Computed values

When ScZrFe4 (F-43m) is calculated with r2SCAN meta-GGA, the closest Fe–Fe contact distance is 2.49 Å, the first-neighbor distance r(Sc–Fe) is 2.93 Å and the first-neighbor distance r(Zr–Fe) is 2.93 Å.
Experiment gives AgIn5Se8 (P-42m) a band gap of 1.1 eV (polycrystal, UV-vis absorption edge). We ran HSE06 hybrid DFT on AgIn5Se8 (C2) and found that its computed Eg is 1.07 eV.
When NaAu(IO3)4 (P21/c) is calculated with r2SCAN meta-GGA, the electric field gradient Vzz at Na is 0.67 ×10²¹ V/m², the asymmetry parameter η of the Na EFG tensor is 0.98, the Na quadrupolar coupling constant CQ (absolute value) is 1.68 MHz and the frequency of the uppermost Na NQR line is 0.964 MHz.
We ran r2SCAN meta-GGA on WB2 (tungsten diboride) (Pmmn) and found that its electric field gradient Vzz at W is -22.3 ×10²¹ V/m², its asymmetry parameter η of the W EFG tensor is 0.48, its electric field gradient Vzz at B is -0.56 ×10²¹ V/m², its asymmetry parameter η of the B EFG tensor is 0.49, its B quadrupolar coupling constant CQ (absolute value) is 0.549 MHz and its frequency of the uppermost B NQR line is 0.285 MHz.
When Au4Ga2Bi3 (C2/m) is calculated with r2SCAN meta-GGA, the elastic constant C44 is 5.7 GPa, the elastic constant C55 is 16.6 GPa, the elastic constant C66 is 39.8 GPa, the elastic constant C15 is 12.3 GPa, the elastic constant C25 is 11.5 GPa and the elastic constant C35 is -0.7 GPa.
We ran r2SCAN+U shifted to the HSE06 gap on CaGe2VO6 (C2/c) and found that its n∞ is 1.89, its high-frequency dielectric constant is 3.57, its optical constant n at 589 nm is 1.96, its Δn (long-wavelength limit) is 0.067, its birefringence at a wavelength of 589 nm is 0.116 and its E_onset (direct absorption, α = 1/μm) is 1.92 eV.
When NiTe (nickel monotelluride) (R-3m) is calculated with r2SCAN+rVV10, the ⟨V_Bader⟩(Ni) is 13.4 Å^3 and the ⟨V_Bader⟩(Te) is 28.5 Å^3.
We ran r2SCAN+rVV10 on Na2Cu2NpTe4 (P-1) and found that its cell volume per atom is 27.1 Å^3/atom.
When CdZnO2 (P21) is calculated with r2SCAN meta-GGA, the r2SCAN Eg w/o SOC is 0.48 eV.
When Sn4Se3S2 (C2/m) is calculated with r2SCAN+rVV10, the elastic constant C44 is 16.6 GPa, the elastic constant C55 is 13.8 GPa, the elastic constant C66 is 28.6 GPa, the elastic constant C15 is -1.2 GPa, the elastic constant C25 is -2.2 GPa and the elastic constant C35 is 18.9 GPa.
We ran r2SCAN meta-GGA on Co2CuSi2 (P4/mbm) and found that its product of resistivity and electron mean free path along the least favourable axis is 22.4 ×10⁻¹⁶ Ω m².
When La3Zn4Si2 (C2/m) is calculated with r2SCAN meta-GGA, the interband ε2 at 3 eV is 11 and the interband ε2 at 5 eV is 9.5.
When Ta3Nb2Au (P4/mmm) is calculated with r2SCAN meta-GGA, the ε′(633 nm) is -6.9 and the ε2 at 633 nm is 16.
We ran r2SCAN meta-GGA on TaNb6Pt (Pm-3) (remark: metallic, and in good metals electrons carry most of the heat) and found that its bulk-to-shear modulus ratio is 2.72, its longitudinal sound velocity is 5.23 km/s, its vt is 2.60 km/s, its vm is 2.91 km/s, its θD is 332 K and its κ_min is 0.85 W m-1 K-1.
When Ca6Al2Sb (Immm) is calculated with r2SCAN meta-GGA, the absorption cross section per particle volume (C_abs/V) for a small sphere immersed in water, 400 to 700 nm is 27 μm²/μm³ and the absorption cross section per particle volume (C_abs/V) for a small sphere immersed in water, 700 to 1350 nm is 8.3 μm²/μm³.
When Y2CuGa3 (Fmmm) is calculated with r2SCAN meta-GGA, the mean Bader effective charge QB of Y is 1.65 e, the mean Bader effective charge QB of Cu is -0.74 e and the mean Bader effective charge QB of Ga is -0.85 e.
When ErSc2In3Se6 (C2/m) is calculated with HSE06 hybrid DFT (remark: 4f levels left out), the computed smallest valence-to-conduction band separation at the same k-point is 1.22 eV.
We ran r2SCAN meta-GGA on Sc5NiIn4 (P4/mmm) and found that its first-neighbor distance r(Sc–Ni) is 2.73 Å and its first-neighbor distance r(Sc–In) is 3.12 Å.
When Ti5Rh6Au (Immm) is calculated with r2SCAN meta-GGA, the computed electronic band gap Eg with SOC included is 0.00 eV.
We ran r2SCAN shifted to the HSE06 gap on Li4Am(BO3)2 (P42/mnm) and found that its E_onset (direct absorption, α = 10/μm) is 0.53 eV and its photovoltaic efficiency limit of a 0.5 μm film from direct optical transitions is 16.3 %.
We ran r2SCAN meta-GGA on Nb2V4Co3C3 (C2/c) and found that its mean Bader effective charge QB of Nb is 1.34 e, its mean Bader effective charge QB of V is 1.21 e, its mean Bader effective charge QB of Co is -0.75 e and its mean Bader effective charge QB of C is -1.75 e.
When Mg6VH16 (Fm-3m) is calculated with r2SCAN meta-GGA, the number of electrons in occupied 3d states per V atom is 4.0, the V 3d-band center vs. EF (occupied states) is -2.48 eV, the number of electrons in occupied 1s states per H atom is 1.5 and the H 1s-band center vs. EF (occupied states) is -4.41 eV.
When Zr2TeSe (P4mm) is calculated with r2SCAN meta-GGA, the E_f is -1.19 eV per atom.
When Sm3Co2Ge3 (Cmcm) is calculated with r2SCAN meta-GGA, the Sm 5d projected DOS at the Fermi level (states/eV per Sm atom) is 0.31, the Co 3d projected DOS at the Fermi level (states/eV per Co atom) is 0.54, the Ge 4s projected DOS at the Fermi level (states/eV per Ge atom) is 0.011 and the Ge 4p projected DOS at the Fermi level (states/eV per Ge atom) is 0.16.
When laitakarite (Bi4Se3) is calculated with r2SCAN+rVV10, the elastic constant C11 is 83.0 GPa, the elastic constant C12 is 26.9 GPa, the elastic constant C13 is 27.3 GPa, the elastic constant C33 is 39.0 GPa, the elastic constant C44 is 24.7 GPa and the elastic constant C14 is 13.5 GPa.
When BiCuO(AsO4) (P-1) is calculated with r2SCAN shifted to the HSE06 gap, the n∞ is 1.95, the high-frequency dielectric constant is 3.79, the optical constant n at 589 nm is 1.99, the Δn (long-wavelength limit) is 0.081, the birefringence at a wavelength of 589 nm is 0.090 and the Abbe value is 32.
We ran r2SCAN+U on Ba5Fe3F19 (I4/m) and found that its first-neighbor distance r(Fe–F) is 1.92 Å, its closest F–F contact distance is 2.47 Å and its first-neighbor distance r(Ba–F) is 2.49 Å.
When Cu4Zn3Ga2 (R-3m) is calculated with r2SCAN meta-GGA, the ⟨V_Bader⟩(Cu) is 13.1 Å^3, the ⟨V_Bader⟩(Zn) is 12.7 Å^3 and the ⟨V_Bader⟩(Ga) is 16.1 Å^3.
We ran r2SCAN+rVV10 on KBiCuCl6 (C2) and found that its cell volume per atom is 28.7 Å^3/atom.
When YScOsO6 (P-31c) is calculated with HSE06 hybrid DFT, the computed Eg is 0.49 eV.
We ran r2SCAN + spin-orbit coupling on C9H15N3O6S (P-1) and found that its spin splitting of the valence band is 0.00 meV, its α (VB spin splitting) is 0.00 eV Å, its spin-splitting energy ΔE (CB) is 0.00 meV and its spin-splitting strength α in the conduction band is 0.00 eV Å.
We ran r2SCAN meta-GGA on Cu2GaAl2 (Pmmn) and found that its first-neighbor distance r(Cu–Al) is 2.47 Å and its first-neighbor distance r(Cu–Ga) is 2.47 Å.